Compound & Symmetry & System & Method & Volume [A^3/atom] & experiment \\
\hline
CoRh3S8 & R-3 & - & r²SCAN & 15.4 & - \\
AlLa$_2$LuO$_6$ & C2/m & - & HSE & 12.7 & - \\
AlFeLa$_2$O$_6$ & R$\bar{3}$ & - & r²SCAN & 11.6 & - \\
magnesium cobalt hydride (Mg$_2$CoH$_5$) & I4/mmm & spin-paired calculation & r²SCAN & 7.9 & - \\
Co$_2$Y & P6/mmm & - & r²SCAN & 17.6 & Co2Y (Fd-3m): volume 15.65 Å³/atom (diffraction) \\
Co3O4 & Fdd2 & - & r²SCAN+U & 12.0 & Co3O4 (Fd-3m): volume 9.37 Å³/atom (diffraction) \\
TaWB & Cmcm & - & GGA-PBE & 13.0 & - \\
actinium sulfide (Ac$_2$S$_3$) & P$\bar{3}$m1 & - & r²SCAN+rVV10 & 29.1 & - \\
BCa$_2$N$_5$ & Pmmm & - & r²SCAN & 14.5 & - \\
IrO$_4$Rh & P2$_1$/c & - & r²SCAN & 10.5 & - \\
Bi$_2$ClO$_4$Sm & P4/mmm & - & r²SCAN+rVV10 & 16.9 & volume 16.90 Å³/atom (diffraction) \\
CaF$_{11}$KZr$_2$ & P$\bar{1}$ & - & r²SCAN & 16.6 & - \\